Computed values

* MgNi4PbSi2 (P-6m2): SevenNet-0 (machine-learned potential) (remark: doubtful: it relaxed to a cell whose proportions differ from the given one's by over 8%) elastic stiffness constant C44 21.19 GPa, Poisson's ratio (Hill) 0.343, longitudinal sound velocity vl (polycrystalline) 4.068 km s⁻¹, S-wave velocity of the polycrystalline material 1.989 km s⁻¹, θD^el 271.8 K
* hexagonal Cr1 Hf1 N2 (#187): PET-OMat-S (machine-learned potential) elastic stiffness constant C44 152.6 GPa, Poisson's ratio (Hill) 0.273, longitudinal sound velocity vl (polycrystalline) 6.724 km s⁻¹, S-wave velocity of the polycrystalline material 3.755 km s⁻¹, θD^el 580.3 K
* TiSnS3Se (P3m1): PBE+D3(BJ) elastic stiffness constant C44 12.36 GPa, Poisson's ratio (Hill) 0.232
* trigonal In4 O7 V2 (#164): PET-MAD-S 1.6 (machine-learned potential) elastic stiffness constant C44 9.98 GPa, Poisson's ratio (Hill) 0.367, longitudinal sound velocity vl (polycrystalline) 3.442 km s⁻¹, S-wave velocity of the polycrystalline material 1.577 km s⁻¹, θD^el 203.3 K
* trigonal H4 O5 Zn3 (#164): MACE-MPA-0+D3(BJ) (machine-learned potential) elastic stiffness constant C44 20.53 GPa, Poisson's ratio (Hill) 0.316
* tetragonal C1 N1 Ta1 Zr1 (#123): PET-OMat-S (machine-learned potential) elastic stiffness constant C44 122.6 GPa, Poisson's ratio (Hill) 0.256, longitudinal sound velocity vl (polycrystalline) 6.753 km s⁻¹, S-wave velocity of the polycrystalline material 3.865 km s⁻¹, θD^el 563.5 K
* rhombohedral Ag1 Co2 Ni2 (#166): EAM (force field) elastic stiffness constant C44 49.22 GPa, Poisson's ratio (Hill) 0.334, longitudinal sound velocity vl (polycrystalline) 4.843 km s⁻¹, S-wave velocity of the polycrystalline material 2.417 km s⁻¹, θD^el 348.7 K
* CuBiTe2 (R-3m): SevenNet-0 (machine-learned potential) elastic stiffness constant C44 19.40 GPa, Poisson's ratio (Hill) 0.392, longitudinal sound velocity vl (polycrystalline) 3.021 km s⁻¹, S-wave velocity of the polycrystalline material 1.272 km s⁻¹, θD^el 142.5 K
* wurtzite mercury telluride: DFT (PBEsol) (remark: doubtful) elastic stiffness constant C44 10.88 GPa, Poisson's ratio (Hill) 0.365, longitudinal sound velocity vl (polycrystalline) 2.754 km s⁻¹, S-wave velocity of the polycrystalline material 1.271 km s⁻¹, θD^el 130.5 K [measured: HgTe (F-43m): Poisson's ratio = 0.344 (isotropic average of measured elastic constants), longitudinal speed of sound = 2.76 km/s (298 K), Debye temperature = 142.8 K (from elastic constants, limit T to 0 K)]
* rhombohedral Cd4 Mg2 Se7 Zn1 (#160): PET-OMAD-S (machine-learned potential) elastic stiffness constant C44 12.42 GPa, Poisson's ratio (Hill) 0.368, longitudinal sound velocity vl (polycrystalline) 3.770 km s⁻¹, S-wave velocity of the polycrystalline material 1.721 km s⁻¹, θD^el 193.2 K
* trigonal Ge3 Si4 Sn5 (#156): PET-OMat-S (machine-learned potential) elastic stiffness constant C44 26.59 GPa
* rhombohedral Ba1 Ge1 Si1 (#160): PET-OMAD-S (machine-learned potential) elastic stiffness constant C44 33.78 GPa, Poisson's ratio (Hill) 0.233, longitudinal sound velocity vl (polycrystalline) 4.219 km s⁻¹, S-wave velocity of the polycrystalline material 2.490 km s⁻¹, θD^el 272.1 K
* tetragonal Al6 As1 P5 (#115): GFN1-xTB (tight binding) elastic stiffness constant C44 47.07 GPa
* trigonal ordered Na0.5Li0.5NbO2 (#164): PET-MAD-S 1.6 (machine-learned potential) elastic stiffness constant C44 65.34 GPa, Poisson's ratio (Hill) 0.219, longitudinal sound velocity vl (polycrystalline) 6.787 km s⁻¹, S-wave velocity of the polycrystalline material 4.072 km s⁻¹, θD^el 617.5 K
* Bi2Te3 (R-3m): PET-OMat-S+D3(BJ) (machine-learned potential) elastic stiffness constant C44 26.48 GPa, Poisson's ratio (Hill) 0.312 [measured: C44 = 27.4 GPa (at room temperature, on a single crystal)]
* trigonal Hg2 Mg1 S2 Se1 (#156): PET-OMAD-S (machine-learned potential) elastic stiffness constant C44 11.52 GPa